Computed values

alpha-BiB3O6 [C2] / r2SCAN / electronic permittivity 3.31; vs experiment: electronic permittivity = 3.3 (monoclinic, single crystal, along c, 300 K, polarized IR reflectivity)
AuCu3-type uranium trialuminide / BEEF-vdW (remark: in its own antiferromagnetic order) / net moment 0.00 μB/atom
La3Te4 [I-43d] / MS2 / volume 31.5 Å³/atom; vs experiment: volume = 31.79 Å³/atom (diffraction)
CeNiC2 [Amm2] / r2SCANh / energy of formation -0.39 eV/atom
alpha-Mg3Bi2 [P-3m1] / BEEF-vdW / elastic constant C33 64.2 GPa / elastic constant C44 11.5 GPa / elastic constant C66 15.8 GPa
Mg3Al2Si3O12 [Ia-3d] / LDA / bulk modulus 178 GPa; vs experiment: bulk modulus = 172.8 GPa (pyrope, garnet, single crystal, 298 K, adiabatic)
HgSO4 [Pmn21] / r2SCAN+D4 / volume 12.7 Å³/atom; vs experiment: volume = 12.65 Å³/atom (diffraction)
Pb2NbO2(SeO3)2Cl [P21] / PBEsol / volume 16.4 Å³/atom; vs experiment: volume = 16.40 Å³/atom (293 K, diffraction)
rutile iron(II) fluoride [P4_2/mnm, tetragonal] / BLYP / bulk modulus 90 GPa; vs experiment: bulk modulus = 101 GPa (rutile, ultrasonic)
Co2Al5 [P63/mmc] / LAK / spin moment of Co 0.00 μB
kesterite-type copper zinc germanium sulfide / revPBE / energy of formation -0.41 eV/atom
scheelite-type calcium molybdate [I4_1/a, tetragonal] / HSE06 / theoretical least direct gap 5.06 eV; vs experiment: band gap = 4.5 eV (tetragonal scheelite, single crystal, optical absorption)